When W4IrRh3 [Fmm2] is calculated with DFT (PBEsol), the formation energy is -0.22 eV/atom.

We ran vdW-DF3-opt1 on Ti3Pd5 [P4/mmm] (at 5 GPa) and found that its density of states within about 0.2 eV of the Fermi level is 0.655 states/eV per atom.

We ran PET-OMat-S (machine-learned potential) on Hf8Co3Cu [C222] and found that its formation energy is -0.24 eV/atom.

When Na2MgCl2Br2 [Cmmm] is calculated with hybrid DFT (HSE06), the volume is 26.3 Å³/atom.

We ran DFT (r2SCAN) on ordered Ta0.75Nb0.25Mo [P4/mmm] and found that its formation energy is -0.18 eV/atom.

When CaLaAlSn [Amm2] is calculated with PET-MAD-S 1.6 (machine-learned potential), the lowest optical phonon at the zone centre (negative if imaginary) is 95.60 cm⁻¹.

When Ba4CuAuBi2 [P4/mmm] is calculated with DFT (LDA) (remark: doubtful: it includes the strain energy of another functional's geometry), the formation energy is -0.67 eV/atom.

We ran DFT (r2SCAN) on Pb2ZnS2Se [Cmc2_1] (-1.5% biaxial strain parallel to (001)) and found that its hole mass (harmonic mean over directions) is 0.701 m_e, its energy relative to the unstrained cell is 3.016 meV/atom and its mean in-plane stress, positive in tension is -1.099 GPa.

When Ba2Zr2O5 [P4/mmm] is calculated with DFT (PBEsol), the volume is 15.9 Å³/atom.

When zinc germanate [R-3] (uniaxially strained by -2% along [0001]) is calculated with DFT (PBEsol) (remark: without LO-TO splitting), the highest zone-center phonon frequency is 776 cm-1. Measurements on unstrained Zn2GeO4 (R-3) find a highest zone-centre phonon of 802 cm⁻¹ (micro-Raman).

When In2SnN [P6_3/mmc] is calculated with DFT (r2SCAN), the formation energy is 0.25 eV/atom.

We ran hybrid DFT (HSE06) on Pd5Au [P4/mmm] and found that its elastic constant C33 is 183.4 GPa, its elastic constant C44 is 52.30 GPa, its Poisson's ratio (Hill average) is 0.408, its longitudinal speed of sound in a polycrystal is 4.038 km/s, its transverse speed of sound in a polycrystal is 1.593 km/s and its elastic Debye temperature is 216.2 K.